Simulation summary

HSE gives RbBiF4 [P4/mmm] a calculated direct band gap of 6.49 eV.
HSE gives Li2MnOS [Imma] a calculated direct band gap of 2.79 eV.
GGA-PBE predicts that GeO2 [I-43m] has a calculated direct band gap of 3.69 eV. In experiments on GeO2 (rutile, P42/mnm), the band gap is 4.68 eV (10 K, optical absorption).
r2SCAN+rVV10 predicts that Na2(OH)2·3H2O [P2] has a calculated direct band gap of 4.70 eV.
GGA-PBE gives Tl2CrO4 [C2/m] (spin-restricted) a calculated direct band gap of 2.18 eV.
HSE predicts that KYTa2O7 [I-4m2] has a calculated direct band gap of 4.42 eV, a density ρ of 6.62 g cm⁻³ and an energy relative to the most stable decomposition products of 58 meV/atom.
r²SCAN gives KLi6MoO6 [R-3m] a calculated direct band gap of 0.46 eV.
HSE predicts that LiLuSe2 [I4_1/amd] has a calculated direct band gap of 2.46 eV, a density ρ of 6.33 g cm⁻³ and an energy relative to the most stable decomposition products of 23 meV/atom.
HSE gives CaBiO2I [Cmcm] a calculated direct band gap of 4.18 eV.
HSE gives YZrO2N [R3m] a calculated direct band gap of 3.33 eV.
HSE gives YAgSe2 [P2_12_12_1] a calculated direct band gap of 1.99 eV.
r²SCAN predicts that Mn3As2 [Ibam] has a calculated direct band gap of 1.07 eV.
HSE predicts that Tl2SnS3 [C2/m] has a calculated direct band gap of 1.48 eV. Experiment gives Tl2SnS3 (C2/m) a band gap of 1.44 eV (monoclinic).
HSE predicts that Be2(BO3)Cl [R-3c] has a calculated direct band gap of 7.41 eV.
HSE predicts that BeB4O4N2 [C222] has a calculated direct band gap of 7.10 eV.
r2SCAN+U gives Cs7V2F11 [P-6] a calculated direct band gap of 1.93 eV.
r²SCAN predicts that Ag(HF2)F2 [C2/m] has a calculated direct band gap of 1.35 eV.
r2SCAN+U gives NaSrFeF6 [P-31c] a calculated direct band gap of 4.12 eV.
HSEsol predicts that ordered Cs2SbI1.5Cl4.5 [Amm2] has a calculated direct band gap of 0.98 eV, a calculated E_g (with SOC) of 0.70 eV, a density ρ of 3.82 g cm⁻³ and an energy relative to the most stable decomposition products of 32 meV/atom.
HSEsol gives Cu3AsS4 [I-42m] a calculated direct band gap of 1.24 eV, a density ρ of 4.61 g cm⁻³ and an energy relative to the most stable decomposition products of -33 meV/atom. In experiments on it, the band gap is 1.2 eV and the density is 4.48 g/cm³ (luzonite, 299 K, X-ray cell volume).
r²SCAN predicts that KLiIr2Te4 [P-3m1] has a calculated direct band gap of 1.03 eV.
HSE gives B3PS6 [R3] a calculated direct band gap of 2.91 eV.
HSE gives WIrGa [F-43m] a calculated direct band gap of 0.53 eV.
HSE gives MgBe2Se3 [Cmc21] a calculated direct band gap of 4.47 eV.
HSE predicts that TlBiI4 [P2/c] has a calculated direct band gap of 2.70 eV.
HSE gives RbSrSb [P4/nmm] a calculated direct band gap of 1.85 eV.
r²SCAN gives Mn4As2S [I-4m2] a calculated direct band gap of 0.43 eV.
r2SCAN+U gives FeVF6 [P2_1/c] a calculated direct band gap of 1.49 eV.
HSE gives MgBe4CdAs4 [P-3m1] a calculated direct band gap of 2.18 eV and a density ρ of 4.81 g cm⁻³.
r2SCANh predicts that LiBaSeF [P4/nmm] has a calculated direct band gap of 4.26 eV, a density ρ of 4.68 g cm⁻³ and an energy relative to the most stable decomposition products of 46 meV/atom.
HSE gives IrSbAs [P2_1/c] a calculated direct band gap of 1.35 eV.
HSE gives TlLuSe2 [P63/mmc] a calculated direct band gap of 2.70 eV.